First-principles data

trigonal LiYBe2H8 (space group #164) / r2SCAN meta-GGA / theoretical band gap: 3.64 eV
monoclinic GdCBr (space group #12), Mössbauer hyperfine parameters of 155Gd / r²SCAN+rVV10 / Gd IS (vs. SmPd3 source): 0.59 mm/s / eQV_zz(Gd): -5.67 mm/s / electric field gradient V_zz at Gd: -12.9 ×10²¹ V/m² / asymmetry parameter of the electric field gradient at Gd: 0.16
trigonal LaAl2Ge2 (space group #164) / r2SCAN meta-GGA / occupation n_4s per Ge atom: 1.2 / occupied Ge 4s band centre relative to E_F: -9.25 eV / occupation n_4p per Ge atom: 3.1 / occupied Ge 4p band centre relative to E_F: -3.35 eV
monoclinic Rb2PbAs2O7 (space group #15) / r2SCAN meta-GGA / occupation n_4p per Rb atom: 6.0 / barycentre of the filled part of the Rb 4p band referenced to the valence band edge E_v: -9.25 eV / occupation n_6s per Pb atom: 1.9 / barycentre of the filled part of the Pb 6s band referenced to the valence band edge E_v: -4.91 eV / occupation n_6p per Pb atom: 0.8 / barycentre of the filled part of the Pb 6p band referenced to the valence band edge E_v: -3.63 eV
monoclinic RbK2ZrF7 (space group #8) / r2SCAN meta-GGA / density of states effective mass for electrons: 0.77 m_0 / conduction-band effective DOS at 300 K: 1.7e+19 cm⁻³ / splitting between the lowest and second-lowest conduction bands: 0.12 eV / m_h*: 30 m_0 / hole density-of-states effective mass: 21 m_0 / effective density of states at the valence band edge at 300 K: 2.5e+21 cm⁻³
monoclinic RaAuO2 (space group #12) / r2SCAN meta-GGA / occupation n_5d per Au atom: 9.1 / barycentre of the filled part of the Au 5d band referenced to the valence band edge E_v: -3.96 eV / occupation n_2p per O atom: 5.2 / barycentre of the filled part of the O 2p band referenced to the valence band edge E_v: -2.81 eV
monoclinic InTe (space group #12) / r²SCAN+rVV10 / theoretical direct band gap with SOC: 0.62 eV [expt.: InTe (tetragonal TlSe-type, I4/mcm): band gap 0.4 eV (77 K, scanning tunnelling spectroscopy)]
tetragonal CrTiSnO6 (space group #102) / r²SCAN+U / density of states effective mass for electrons: 5.2 m_0 / conduction-band effective DOS at 300 K: 3e+20 cm⁻³ / CB1–CB2 separation within the CBM spin channel: 0.00 eV / energy distance to the bottom of the conduction band of opposite spin: 1.69 eV / m_h*: 2.8 m_0 / hole density-of-states effective mass: 2.4 m_0
tetragonal Y2MgHfN (space group #123) / r2SCAN meta-GGA / intraband plasma frequency: 3.40 eV / r.m.s. Fermi speed: 3.41 ×10⁵ m/s / product of resistivity and mean free path: 15.3 ×10⁻¹⁶ Ω m² / plasma frequency along the direction where it is lowest: 3.35 eV / maximum Drude plasma frequency: 3.43 eV / ρ_0λ along the best axis: 15.1 ×10⁻¹⁶ Ω m²
orthorhombic CaIrZn3 (space group #63), Mössbauer hyperfine parameters of 193Ir / r2SCAN meta-GGA / δ_IS (Ir, rel. to Ir metal): 0.00 mm/s
hexagonal Mg4Rh2SnGe (space group #187) / r2SCAN meta-GGA / resistivity–mean free path product along the worst axis: 62.2 ×10⁻¹⁶ Ω m²
MgTi2O4 (space group P1) / r²SCAN+U / band gap pressure coefficient: -8.1 meV/GPa / theoretical volume deformation potential of the band gap a_V: 1.35 eV / theoretical change in the smallest direct energy gap per unit volumetric strain: 1.14 eV / logarithmic volume derivative of the magnetic moment: 0.29 / hydrostatic bulk modulus: 167 GPa
CoIr (space group P-6m2) / r2SCAN meta-GGA / logarithmic volume derivative of the magnetic moment: 0.56 / hydrostatic bulk modulus: 286 GPa
hexagonal Sc3NiIr2Al3 (space group #189) / r2SCAN meta-GGA / Re(ε) at 633 nm: -2.8 / imaginary permittivity ε″ at 633 nm: 18
Sr3Cr2MoO9 (space group P-3m1) / r²SCAN+U / energy above the ground-state hull: 0.0 meV atom⁻¹ / calculated density: 5.66 g/cm3
cubic ScRh2Sb (space group #225) / r2SCAN meta-GGA / E_form: -0.82 eV atom⁻¹
monoclinic Ag2PbSbCl8 (space group #10) / r²SCAN+rVV10 / minimum antimony–chlorine bond distance d_min: 2.57 Å / minimum silver–chlorine bond distance d_min: 2.64 Å / minimum lead–chlorine bond distance d_min: 2.78 Å
hexagonal NaNbO2 (space group #194) / HSE06 hybrid DFT / theoretical band gap: 2.27 eV
monoclinic AgGeF5 (space group #15) / r²SCAN shifted to the HSE06 gap / refractive index n for 589 nm light polarised nearly normal to the b–c plane: 1.47 / index of refraction for b-polarized light (589 nm): 1.48 / refractive index at 9° from [001] at a wavelength of 589 nm: 1.48
triclinic MgSc2VO6 (space group #1) / r²SCAN+U / electric field gradient V_zz at Mg: 0.91 ×10²¹ V/m² / asymmetry parameter of the electric field gradient at Mg: 0.31 / magnitude of C_Q(Mg): 4.36 MHz / highest Mg NQR frequency: 1.28 MHz / electric field gradient V_zz at V: 6.29 ×10²¹ V/m² / asymmetry parameter of the electric field gradient at V: 0.12
orthorhombic CuAu6In (space group #38) / r2SCAN meta-GGA / N(E_F): 0.29 per eV per atom
tetragonal ZrPoO (space group #129) / r²SCAN+rVV10 / mean Bader atomic volume of zirconium: 12.5 Å³ / mean Bader atomic volume of polonium: 39.6 Å³ / mean Bader atomic volume of oxygen: 11.1 Å³
hexagonal LaNiPdGa (space group #187) / r2SCAN meta-GGA / ε_2^inter(3 eV): 9.4 / ε_2^inter(5 eV): 5.9
tetragonal Ba3SrZn2 (space group #99) / r²SCAN+rVV10 / Ba 5d contribution to N(E_F) in states per eV per Ba atom: 0.97 / Sr 4d contribution to N(E_F) in states per eV per Sr atom: 0.82 / Zn 3d contribution to N(E_F) in states per eV per Zn atom: 0.008